Crystal & Space group & System & experiment & Functional & Remark & Result \\
\hline
ordered Ge2.5Si1.5C3 & Cm & - & - & PET-MAD-S 1.6 (machine-learned potential) & - & min. optical phonon freq. at Γ (imag. as negative) 104.4 cm^-1 \\
ordered Sn0.125Ge0.25Si0.625 & Pmm2 & (100) in-plane biaxial strain of -2.4% & - & PET-OMat-S (machine-learned potential) & - & atomic volume 22 Å3/atom \\
Pt2CuAg5 & I4/mmm & - & - & r²SCAN & - & atomic volume 16 Å3/atom \\
Ti4MoIr3 & P4/mmm & - & - & SevenNet-l3i5 (machine-learned potential) & - & atomic volume 15 Å3/atom \\
ordered Cd0.75Zn0.25O & P-43m & - & - & r2SCAN+D3(BJ)-ATM & - & atomic volume 15 Å3/atom \\
Sc6Al2NO & Fm-3m & - & - & HSEsol & - & mean density of states in a window of roughly ±0.2 eV centred on E_F 0.447 states/eV per atom; modulus of rigidity (Hill average) 93.62 GPa; polycrystalline Young's modulus (Hill) 222.5 GPa; elastic tensor component C11 241.7 GPa; elastic tensor component C12 57.68 GPa; elastic tensor component C44 94.70 GPa \\
NiWF6 & R-3 & - & - & GGA-PBEsol & - & modulus of rigidity (Hill average) 20.45 GPa; polycrystalline Young's modulus (Hill) 49.72 GPa; elastic tensor component C11 46.65 GPa; elastic tensor component C12 5.03 GPa; elastic tensor component C13 27.69 GPa; elastic tensor component C33 78.82 GPa \\
Sc2Te2S & R-3m & - & - & vdW-DF2 & - & ΔE_f -1.5 eV/atom \\
ordered PdIn0.5Al0.5 & Fm-3m & - & - & TPSS & - & atomic volume 16 Å3/atom \\
Ge2N2O & Cmc21 & - & - & MS1 & - & calculated bandgap energy 3.3 eV \\
MoTaW4 & Cmmm & - & - & WC & - & mean density of states in a window of roughly ±0.2 eV centred on E_F 0.404 states/eV per atom \\
Na2In3Br4Cl & C2/m & - & - & PET-MAD-S 1.6 (machine-learned potential) & - & modulus of rigidity (Hill average) 7.64 GPa; polycrystalline Young's modulus (Hill) 20.01 GPa; max. Γ phonon freq. (computed cell) 168.3 cm^-1; mixing enthalpy with respect to C2/m Na2In3Br5 and C2/m Na2In3Cl5 6.006 meV/atom; ν_H 0.309; v_L (polycrystal) 2.647 km/s \\
CdCN2 & R-3m & applied [0001]–[11-20] shear of +1.5% & - & r2SCAN+rVV10 & - & calculated minimum direct band gap 2.669 eV \\
Zr2SnN & R3m & cell parameters taken from Ti2SnN & - & GGA-PBEsol & - & phonon-limited in-plane resistivity ρ_ab at 300 K 6.975 μΩ·cm; phonon-limited resistivity along the c axis at 300 K 25.39 μΩ·cm; electron-phonon coupling constant λ 0.292; electron mean free path at 300 K 13.98 nm \\
Gd3TiO & P-4m2 & - & - & GGA-PBEsol & doubtful & atomic volume 21 Å3/atom \\
YNi & Cmcm & - & YNi (Pnma): volume 20.34 Å³/atom (diffraction) & r²SCAN & - & atomic volume 20 Å3/atom \\
Ti2AgAu5 & Cmmm & - & - & r²SCAN & - & atomic volume 17 Å3/atom \\
In4AlSb4As & Imm2 & - & - & SevenNet-l3i5 (machine-learned potential) & - & ΔE_f -0.2 eV/atom \\
TiNbNi2Zn2 & P-3m1 & - & - & HSE & without LO-TO splitting & highest phonon wavenumber at q = 0 (without LO–TO splitting) 311 cm^-1 \\
PdGa5 & P-62m & - & - & r²SCAN & - & Drude plasma energy ħω_p averaged over directions 7.539 eV; ω_p (basal plane) 7.915 eV; ω_p ∥ c 6.726 eV; directionally averaged resistivity–mean free path product 9.685 10⁻¹⁶ Ω m²; ρλ perpendicular to the c-axis 9.101 10⁻¹⁶ Ω m²; ρ_0λ along c 11.11 10⁻¹⁶ Ω m² \\
GeS2 & I-42d & +3% biaxial strain in the (001) plane & - & HISS & - & min. optical phonon freq. at Γ (imag. as negative) 100.2 cm^-1 \\
BaSrAuP & F-43m & - & - & GGA-PBEsol & - & atomic volume 27 Å3/atom \\
MgGaInSe2Te2 & C2 & - & - & GGA-PBEsol & - & atomic volume 30 Å3/atom \\
Ba2SrS3 & Immm & - & - & PET-OMAD-S (machine-learned potential) & without LO-TO splitting & highest phonon wavenumber at q = 0 (without LO–TO splitting) 207 cm^-1 \\